Calculated properties

OFR2 predicts that B2 MnPd (Pm-3m) (+2.4% biaxial strain in the (001) plane, other dimensions held) (remark: not the ground state; doubtful) has a total energy per atom referenced to zero strain of 7.984 meV per atom.
rVV10 predicts that monoclinic Pt4 S1 Te9 Zr1 (Cm) has an atomic volume of 26.9 A^3/atom.
MS-B86bl predicts that Ru4Pt (Immm) (on the lattice of Ru4Ni) has a theoretical energy band gap of 0.00 eV.
TM predicts that trigonal As2 Ca1 Pd2 Sc1 (P$\bar{3}$m1) has an atomic volume of 18.7 A^3/atom.
AM05 predicts that rhombohedral Al3 Ga1 Mn3 O12 Y1 (R$\bar{3}$) (spins up-up-down) has a magnetic moment per atom of 0.20 μ_B/atom.
r2SCAN meta-GGA gives CrWB8 (Pmn21) (at 4 GPa) a theoretical energy band gap of 0.00 eV.
DFT (PBEsol) predicts that tetragonal Lu1 Pd4 (I4/m) has a single-crystal elastic constant C33 of 205.6 GPa, a single-crystal elastic constant C44 of 71.91 GPa, a Poisson's ratio (Voigt–Reuss–Hill average) of 0.351, a polycrystalline P-wave velocity of 4.311 km s⁻¹, a speed of sound (shear waves, polycrystal) of 2.065 km s⁻¹ and a Θ$_{D}$ (elastic) of 274.1 K.
vdW-DF-cx predicts that hexagonal Pd2 Y1 Zn3 (P6/mmm) has a theoretical energy band gap of 0.00 eV.
r2SCAN+rVV10 predicts that WTaRe2Te8 (Imm2) has a calculated density of 9.314 g cm⁻³, an average distance from each atom to its closest neighbor of 2.718 Å, a lattice parameter along the a axis of 3.652 Å, a b-axis length of 27.27 Å, a c lattice constant of 6.296 Å and a Ta-site bond length averaged over the 6 nearest neighbours of 2.778 Å.
r2SCAN+D3(BJ) predicts that trigonal Hf2 S5 Se1 Ti1 (P3m1) (on the lattice of Hf2SnS5Se) has a strong-absorption onset (α = 10 μm⁻¹) of 1.852 eV, an optical reflectivity at a wavelength of 589 nm of 35.22 %, a RI at 589 nm of 3.765, a k (589 nm) of 0.736, a RI at 193 nm of 2.027 and a k (193 nm) of 1.571.
DFT-LDA predicts that hexagonal Cr1 S1 (P6$_{3}$/mmc) (on the lattice of CrSe) has a magnetic moment per atom of 1.48 μ_B/atom.
DFT (PBEsol) gives triclinic Ga2 Mg1 S2 Se2 (P1) a B$_{0}$ of 38 GPa.
DFT (PBEsol) gives rhombohedral Nb2 Ru1 Ta1 W4 (R$\bar{3}$m) a wavenumber of the lowest-lying optical phonon at the Brillouin zone centre (negative if imaginary) of 117.2 cm-1.
MACE-MPA-0 (machine-learned potential) predicts that hexagonal Mn1 Sc6 Se1 Te1 (P$\bar{6}$2m) has an atomic volume of 20.9 A^3/atom.
PET-OMat-S (machine-learned potential) gives hexagonal Ge3 La1 (P6$_{3}$/mmc) (remark: without LO-TO splitting) a highest optical phonon frequency at Γ of 191 cm-1.
GFN1-xTB (tight binding) gives monoclinic ordered In$_{0.8}$Al$_{0.2}$N (Cm) (-1% biaxial strain in the (001) plane) an atomic volume of 16.1 A^3/atom.
PET-MAD-S 1.6 (machine-learned potential) predicts that TiMo2Ge2 (P4/mbm) (remark: without LO-TO splitting) has a highest optical phonon frequency at Γ of 317 cm-1.
MACE-MPA-0 (machine-learned potential) gives hexagonal Mo2 Ta1 (P6$_{3}$/mmc) a single-crystal elastic constant C44 of 39.12 GPa, a Poisson's ratio (Voigt–Reuss–Hill average) of 0.393, a polycrystalline P-wave velocity of 4.883 km s⁻¹, a speed of sound (shear waves, polycrystal) of 2.053 km s⁻¹ and a Θ$_{D}$ (elastic) of 270.4 K.
DFT (PBEsol) gives rhombohedral As3 H4 Mn1 N1 S6 (R3) (+1.5% biaxial strain in the (0001) plane) (remark: doubtful) a conduction-band effective mass of 0.93 m_0.
rev-vdW-DF2 predicts that trigonal Ga6 S1 Se3 Te2 (P3m1) has an atomic volume of 26.2 A^3/atom.
r2SCAN meta-GGA predicts that RbSc5Te4Se4 (Cm) (+3.6% biaxial strain in the (001) plane) has a total energy per atom referenced to zero strain of 16.59 meV per atom and a direction-averaged in-plane stress σ$_{ip}$ (positive for tension) of 2.488 GPa.
MACE-MPA-0 (machine-learned potential) predicts that hexagonal Co2 Ga1 Pd2 Sb1 (P$\bar{6}$m2) has a single-crystal elastic constant C44 of 28.64 GPa, a Poisson's ratio (Voigt–Reuss–Hill average) of 0.376, a polycrystalline P-wave velocity of 4.545 km s⁻¹, a speed of sound (shear waves, polycrystal) of 2.025 km s⁻¹ and a Θ$_{D}$ (elastic) of 279.6 K.
TM gives tetragonal As2 Ca1 Ni2 (P4/nmm) (-1.5% biaxial strain in the (001) plane) a theoretical energy band gap of 0.00 eV. Experiment gives unstrained As2 Ca1 Ni2 (I4/mmm) a band gap of 0 eV (a metal, no gap).
r2SCAN meta-GGA predicts that orthorhombic Ta7 W1 (Cmmm) (+1% uniaxial strain along [100]) has a distance from tungsten to the furthest atom in its first coordination sphere of 2.806 Å and a mean ε$_{trans}$ of -0.386 %.